## Ba2AlBiO6 (Fm-3m)
MACE-MPA-0 (machine-learned potential) results
lowest zone-center optical phonon frequency (negative if imaginary): 94.51 1/cm

## thortveitite (scandium pyrosilicate) (C2/m, No. 12), -1.2% biaxial strain in the (001) plane
r2SCAN results
total (electronic + ionic) dielectric constant: 9.6

## MgAl2O4 spinel (Fd-3m), -4.5% uniaxial strain along [111]
HSE06 results
theoretical direct band gap: 7.132 eV

## KAsF₆ (potassium hexafluoroarsenate(V)) (R-3, No. 148), on the lattice of KPF6
r2SCAN results
total (electronic + ionic) dielectric constant: 4.5

## Rb₂SeCl₄Br₂ (I4/mmm, No. 139)
PBEsol results
directional harmonic mean hole mass ⟨1/mh*⟩⁻¹: 1.516 m_e
Voigt–Reuss–Hill shear modulus: 7.35 GPa
VRH-averaged elastic modulus E: 18.62 GPa
C11: 23.47 GPa
C12: 6.45 GPa
C13: 10.00 GPa

## Ru₂CoAl₄ (R-3m, No. 166), -2% uniaxial strain along [11-20]
SOGGA results
average volume per atom: 13.9 Å³/atom

## calcite (calcium carbonate), at 7.5 GPa
PBEsol results
compression modulus: 114 GPa
measured: CaCO3 (calcite, R-3c) at ambient pressure: bulk modulus 70 GPa (from single-crystal elastic constants)

## BeAg₂SiSe₄ (I-4, No. 82)
r2SCAN results
unit-cell parameter a: 5.907 angstrom
unit-cell parameter c: 10.24 angstrom
density: 5.285 g/cm3
mean distance to the closest neighbouring atom: 2.354 angstrom
average distance from Ag to its 4 nearest neighbors: 2.660 angstrom

## ZrSe (Cmcm, No. 63)
SevenNet-0 (machine-learned potential) results
structural energy difference relative to the P-6m2 form: -0.10 meV/atom

## Pd₂Cd₅Cu (Cmmm, No. 65)
PBEsol results
remark: without LO-TO splitting
highest optical phonon frequency at Γ: 192 1/cm

## Sr₂Ni₂Si₅Ge (Amm2, No. 38)
r2SCAN results
remark: without LO-TO splitting
highest optical phonon frequency at Γ: 346 1/cm

## ZrPtGa (P6₃/mmc, No. 194), +1.5% uniaxial strain along [11-20], other dimensions held
PBEsol results
lowest zone-center optical phonon frequency (negative if imaginary): 58.00 1/cm

## AgGa2S3I (Cm)
MACE-MPA-0+D3(BJ) (machine-learned potential) results
average volume per atom: 24.4 Å³/atom

## GaAlIn₂SbAs₃ (Pmm2, No. 25)
HSE06 results
remark: doubtful
directional harmonic mean hole mass ⟨1/mh*⟩⁻¹: 0.121 m_e

## WAlSe₄ (Cmmm, No. 65)
PET-OMAD-S (machine-learned potential) results
average volume per atom: 21.9 Å³/atom

## SnCd₃SSe₃ (R3m, No. 160)
PBEsol+D3(BJ) results
DOS within ~0.2 eV of EF: 0.135 states/eV per atom

## InVO4 (Cmcm), +0.75% shear strain between [010] and [001]
PBEsol results
remark: without LO-TO splitting
highest optical phonon frequency at Γ: 929 1/cm
measured: unstrained InVO4 (Cmcm): highest zone-centre phonon 918 cm⁻¹ (Raman)

## TiFeIrGa (F-43m)
r2SCAN+rVV10 results
average volume per atom: 13.1 Å³/atom

## Cs₃RbN₆Cl₂ (P4, No. 75)
r2SCAN results
average volume per atom: 25.4 Å³/atom

## VMo₂B₂ (P4/mbm, No. 127)
r2SCAN results
formation energy per atom: -0.62 eV atom⁻¹

## CsCuSe (Cmcm, No. 63)
WC results
formation energy per atom: -0.65 eV atom⁻¹

## Sn2SiGeO8 (I-4m2)
r2SCAN+D3(BJ)-ATM results
total (electronic + ionic) dielectric constant: 14.0

## K₂HfCl₂I₄ (C2/m, No. 12), +2.4% uniaxial strain along [001]
LDA results
theoretical energy band gap: 2.09 eV

## YInS₂ (R3m, No. 160)
PBEsol results
directional harmonic mean hole mass ⟨1/mh*⟩⁻¹: 0.294 m_e
Voigt–Reuss–Hill shear modulus: 22.38 GPa
VRH-averaged elastic modulus E: 57.76 GPa
C11: 77.68 GPa
C12: 26.69 GPa

## wurtzite HgS (P63mc)
r2SCAN+D3(BJ) results
density: 7.491 g/cm3
mean distance to the closest neighbouring atom: 2.556 angstrom
unit-cell parameter a: 4.178 angstrom
unit-cell parameter c: 6.822 angstrom
minimum distance from Hg to any other atom: 2.556 angstrom
measured: HgS (α (cinnabar), P3121): density 8.187 g/cm³

## MoFe₃Si₂ (P4/mmm, No. 123), +0.8% uniaxial strain along [001]
PBEsol results
remark: without LO-TO splitting
highest optical phonon frequency at Γ: 436 1/cm

## CaSnSe₂ (P4/mmm, No. 123)
r2SCAN results
average volume per atom: 26.9 Å³/atom

## ThCr2Si2-type ScCo₂Si₂
vdW-DF2 results
DOS within ~0.2 eV of EF: 0.592 states/eV per atom

## TaRuAgNi (Pmmm, No. 47)
MACE-MPA-0 (machine-learned potential) results
remark: without LO-TO splitting
highest optical phonon frequency at Γ: 231 1/cm

## PdGe (palladium monogermanide) (P4/nmm, No. 129)
PBEsol results
average volume per atom: 15.4 Å³/atom
measured: PdGe (Pnma): volume 15.75 Å³/atom (diffraction)

## Cu2S (C2/m)
HSE06+D3(BJ) results
theoretical energy band gap: 0.80 eV
measured: Cu2S (chalcocite, P21/c): band gap 1.2 eV (direct)

## ZrMoN (P4/nmm), at 12 GPa
MN15-L results
DOS within ~0.2 eV of EF: 0.382 states/eV per atom